compound & symmetry & case & experiment & method & remark & result \\
\hline
rhombohedral Hf3Zr2N5 & R-3m, #166 & +1.5% uniaxial strain along [010] & - & DFT (PBE) & - & average strain perpendicular to the loading direction -0.400 % \\
monoclinic Y4AsO4Cl & P2/m, #10 & - & - & DFT (PBE) & - & volume 17.3 Å³ per atom \\
tetragonal Sr2CoTeO6 & I4/m, #87 & - & - & PET-OMat-S (machine-learned potential) & - & volume 13.0 Å³ per atom \\
trigonal Zn3S2Se & P3m1, #156 & - & - & DFT (PBEsol) & - & E_f -0.75 eV/atom \\
monoclinic InGa3N2As2 & Pm, #6 & +2.25% biaxial strain in the (001) plane, other dimensions held & - & DFT (PBEsol) & - & mean nearest-neighbour distance 2.158 Å; shortest Ga nearest-neighbour distance 1.999 Å; d_max from Ga to its first coordination shell 2.093 Å \\
rock-salt SnSe & Fm-3m & - & volume = 27.27 Å³/atom (diffraction) & DFT (PBEsol) & - & volume 26.2 Å³ per atom \\
HfZrMoN3 & P3m1 & +2.4% biaxial strain in the (0001) plane & - & r²SCAN+rVV10 & - & electronic density of states near the Fermi level (within about 0.4 eV) 0.406 states/eV per atom \\
Nb3AsP2 & Cm & Cm order with 25% unlike pairs & - & DFT (PBEsol) & - & E_f -0.99 eV/atom \\
tetragonal TlInClBr & P4mm, #99 & -1% uniaxial strain along [001] & - & PET-OMat-S (machine-learned potential) & - & volume 31.4 Å³ per atom \\
tetragonal CuSiSb2 & P4/mmm, #123 & at 4 GPa & - & rSCAN & doubtful & Fermi-surface average of vF 10.63 10⁵ m/s \\
2H delafossite CuGaO2 & - & -0.8% biaxial strain in the (0001) plane & unstrained CuGaO2 (Pna21): band gap = 1.47 eV (powder, diffuse reflectance absorption edge) & GW (G₀W₀@PBEsol) & - & theoretical minimum direct band gap 2.677 eV \\
orthorhombic GaAlNP & Pmm2, #25 & - & - & revPBE & doubtful: it includes the strain energy of another functional's geometry & E_f -0.38 eV/atom \\
4H-SiC & P63mc & -1% uniaxial strain along [0001] & unstrained SiC (R3m): volume = 10.33 Å³/atom (diffraction) & GFN1-xTB (tight binding) & - & volume 11.2 Å³ per atom \\
tetragonal RhHgPb4 & I422, #97 & +0.75% uniaxial strain along [100] & - & DFT (PBEsol) & - & electronic density of states near the Fermi level (within about 0.2 eV) 0.582 states/eV per atom \\
Ba3B2As4 & P212121 & at 2 GPa & - & DFT (r2SCAN) & - & volume 30.0 Å³ per atom \\
Bi-IV & - & - & Bi (R-3m): volume = 35.07 Å³/atom (78 K, diffraction) & PBE+D4 & - & volume 30.9 Å³ per atom \\